First-principles data

Calculations on N6Zn (space group C2) (under uniaxial strain of +2% in the [100] direction) with HSE06 yield a computed band gap E_g of 4.93 eV.
With r2SCAN, we obtain for Nb2NiV3 (space group R-3m) a formation energy of -0.10 eV atom⁻¹.
With PBEsol, we obtain for AlMoW (space group Cmcm) an average volume per atom of 15.2 A^3/atom.
With PET-MAD-S 1.6 (machine-learned potential), we obtain for F6InNb (space group Fm-3m) an average volume per atom of 25.9 A^3/atom.
Calculations on CuGaCl4 (space group I-4) (-2% biaxial strain in the (001) plane) with DD-r2SCANH yield a computed band gap E_g of 5.51 eV.
Calculations on AsInO4 (space group I4_1/a) with r2SCAN yield a frequency of the lowest Γ-point optical mode (negative values denote imaginary frequencies) of 125.4 1/cm.
Calculations on TiVW2 (space group F-43m) with PBEsol yield a near-Fermi-level density of states (DOS, window half-width ≈ 0.2 eV) of 1.280 states/eV per atom, an average Fermi velocity of 4.538 10⁵ m/s, a Hill-averaged shear modulus G_H of 76.11 GPa, a Young's modulus E in the Hill approximation of 205.8 GPa, an elastic stiffness coefficient c11 of 348.1 GPa and an elastic stiffness coefficient c12 of 172.6 GPa.
Calculations on ZrAl2Ge (space group I4/mmm) with r2SCAN yield a resistivity–mean free path product in the basal plane of 16.04 10⁻¹⁶ Ω m² and a product of resistivity and electron mean free path along the c direction of 11.61 10⁻¹⁶ Ω m².
With HSE06, we obtain for AuLaSb (space group P3m1) a frequency of the lowest Γ-point optical mode (negative values denote imaginary frequencies) of 62.08 1/cm.
With TM, we obtain for Ag2Cl6RbY (space group R-3) an average volume per atom of 30.3 A^3/atom.
Calculations on B5N3P2 (space group Cm) with HISS+SOC yield a computed band gap E_g of 0.00 eV.
With PBEsol, we obtain for Al2BGaN4 (space group R3m) a formation energy of -0.95 eV atom⁻¹.
Calculations on delafossite CuO2Sc (space group R-3m) (+1% biaxial strain parallel to (11-20)) with HSE06 yield a computed smallest direct gap of 3.693 eV, an energy difference ΔE with respect to the unstrained lattice of 2.679 meV/atom and a mean in-plane stress σ_∥ (positive = tensile) of 3.318 GPa. Experiment gives unstrained CuO2Sc (3-layer polytype, R-3m) an optical gap of 3.88 eV (powder, UV-vis absorption spectra).
Calculations on delafossite CoO2Pt (under +3% shear between [1-100] and [11-20]) with BEEF-vdW yield a near-Fermi-level density of states (DOS, window half-width ≈ 0.2 eV) of 0.223 states/eV per atom, an average Fermi velocity of 4.810 10⁵ m/s, an energy difference ΔE with respect to the unstrained lattice of 2.604 meV/atom and a shear stress component of 2.644 GPa.
With r2SCAN, we obtain for NiAuCu2 (space group R3m) a frequency of the lowest Γ-point optical mode (negative values denote imaginary frequencies) of 60.79 1/cm.
With r2SCAN, we obtain for GaNaO2 (space group R-3m) (+1% biaxial strain parallel to (0001)) a frequency of the lowest Γ-point optical mode (negative values denote imaginary frequencies) of 174.4 1/cm, a one-third of the trace of the high-frequency dielectric tensor of 3.333, a direction-averaged n(0) of 1.826 and an extraordinary minus ordinary refractive index of -0.187.
Calculations on HfPtZn2 (space group F-43m) with HSE06 yield a computed band gap E_g of 0.00 eV.
Calculations on GeO6Si2 (space group Cc) with r2SCAN yield a static k value of 4.9.
With PET-MAD-S 1.6 (machine-learned potential), we obtain for Ti3W5 (space group P-4m2) an elastic stiffness coefficient c44 of 72.81 GPa, a polycrystalline Poisson's ratio ν (Hill average) of 0.303, a longitudinal acoustic velocity (polycrystalline average) of 4.908 km/s, an aggregate shear-wave velocity V_S of 2.610 km/s and an elastic Debye temperature θ_D of 343.2 K.
With PBEsol, we obtain for AgAs2Ga3Se2 (space group P-4m2) an average volume per atom of 23.6 A^3/atom.
With r2SCAN, we obtain for CdGe2Ir2 (space group I4/mmm) a formation energy of -0.13 eV atom⁻¹.
Calculations on Bi4CdHgSiSn (space group I-4) with MS0 yield a near-Fermi-level density of states (DOS, window half-width ≈ 0.4 eV) of 0.181 states/eV per atom.
With LDA, we obtain for GeO8Sn3 (space group R-3) a highest phonon frequency at q = 0 for the cell used in the calculation of 675.9 1/cm and a SnO2–GeO2 mixing energy (Pa-3 endmembers as reference) of 4.935 meV/atom.
With r2SCAN, we obtain for Au3Nb2 (space group Immm) (remark: without LO-TO splitting) an ω_max(Γ) of 191 1/cm.